{"formula": "Cu₂Al₂SbPCl₂", "sg": "C2", "case": "+1.6% biaxial strain in the (100) plane", "xc": "DFT (PBE)", "cell volume per atom [Å3/atom]": 26.3}
{"formula": "TiS2", "sg": "P63/mmc", "xc": "DFT (LDA)", "cell volume per atom [Å3/atom]": 17.7, "experiment": "TiS2 (C2/m): volume 39.12 Å³/atom (diffraction)"}
{"formula": "TaVCN", "sg": "Pmm2", "case": "-0.75% uniaxial strain along [100]", "xc": "DFT (r2SCAN)", "cell volume per atom [Å3/atom]": 10.0}
{"formula": "Pb₃SnNb₂O₉", "sg": "P4/mmm", "xc": "MACE-MPA-0 (machine-learned potential)", "cell volume per atom [Å3/atom]": 14.0}
{"formula": "B2 CoGa", "sg": "Pm-3m", "xc": "PET-OMat-S (machine-learned potential)", "cell volume per atom [Å3/atom]": 12.0, "experiment": "volume 11.98 Å³/atom (diffraction)"}
{"formula": "silica", "sg": "P6₂22", "case": "+1.5% uniaxial strain along [1-100]", "xc": "PET-OMat-S (machine-learned potential)", "cell volume per atom [Å3/atom]": 14.1, "experiment": "unstrained SiO2 (P6222): volume 13.23 Å³/atom (diffraction)"}
{"formula": "InGaAsSb", "sg": "Pmm2", "xc": "DFT (PBE)", "cell volume per atom [Å3/atom]": 29.9}
{"formula": "MnCoSe", "sg": "F4̄3m", "xc": "DFT (PBE)", "cell volume per atom [Å3/atom]": 14.9}
{"formula": "Pb₂SeTe", "sg": "R3̄m", "xc": "DFT (PBEsol)", "cell volume per atom [Å3/atom]": 30.8}
{"formula": "cesium tetrachloromercurate", "sg": "P2₁", "case": "-1.6% biaxial strain in the (010) plane", "xc": "PBEsol+D3(BJ)", "remark": "doubtful: it relaxed to a cell whose proportions differ from the given one's by over 8%", "cell volume per atom [Å3/atom]": 30.7, "experiment": "unstrained Cs2HgCl4 (Pnma): volume 35.38 Å³/atom (diffraction)"}
{"formula": "Ca₂CdZnO₄", "sg": "P4/mmm", "xc": "DFT (PBE)", "cell volume per atom [Å3/atom]": 13.1}
{"formula": "PdHgPb₄", "sg": "I422", "xc": "DFT (PBE)", "cell volume per atom [Å3/atom]": 27.2}
{"formula": "InGaO₃", "sg": "Cm", "case": "-1% uniaxial strain along [010]", "xc": "DFT (PBEsol)", "cell volume per atom [Å3/atom]": 11.9, "experiment": "unstrained InGaO3 (P63/mmc): volume 11.42 Å³/atom (diffraction)"}
{"formula": "hcp copper", "sg": "P6₃/mmc", "case": "+3% uniaxial strain along [11-20]", "xc": "EAM (force field)", "cell volume per atom [Å3/atom]": 11.9, "experiment": "unstrained Cu (Fm-3m): volume 11.83 Å³/atom (diffraction)"}
{"formula": "Sb₂Al₃P₄As", "sg": "R3m", "xc": "MACE-MPA-0 (machine-learned potential)", "cell volume per atom [Å3/atom]": 25.3}
{"formula": "PbCd5S2Se4", "sg": "Cm", "xc": "DFT (r2SCAN)", "cell volume per atom [Å3/atom]": 29.1}
{"formula": "B₂NP", "sg": "Amm2", "xc": "r²SCAN+rVV10", "cell volume per atom [Å3/atom]": 12.6}
{"formula": "HfZrTi₂O₈", "sg": "Pm", "xc": "DFT (PBE)", "cell volume per atom [Å3/atom]": 11.1}
{"formula": "Ta₂MoVC₄", "sg": "C2/m", "xc": "DFT (PBE)", "cell volume per atom [Å3/atom]": 10.4}
{"formula": "Sn₅Si₇", "sg": "Cm", "case": "+2% biaxial strain in the (001) plane", "xc": "DFT (PBEsol)", "cell volume per atom [Å3/atom]": 26.2}
{"formula": "Al2GaN3", "sg": "P3m1", "xc": "DFT (PBEsol)", "cell volume per atom [Å3/atom]": 10.8}
{"formula": "LiLaBi₂O₇", "sg": "I4̄m2", "xc": "MACE-MPA-0 (machine-learned potential)", "cell volume per atom [Å3/atom]": 15.8}
{"formula": "PtSn4", "sg": "Ccce", "case": "-2% biaxial strain in the (001) plane", "xc": "revPBE", "cell volume per atom [Å3/atom]": 25.0, "experiment": "unstrained PtSn4 (Ccce): volume 23.39 Å³/atom (diffraction)"}
{"formula": "BaPbO₂", "sg": "R3̄m", "xc": "r²SCAN+rVV10", "cell volume per atom [Å3/atom]": 23.7}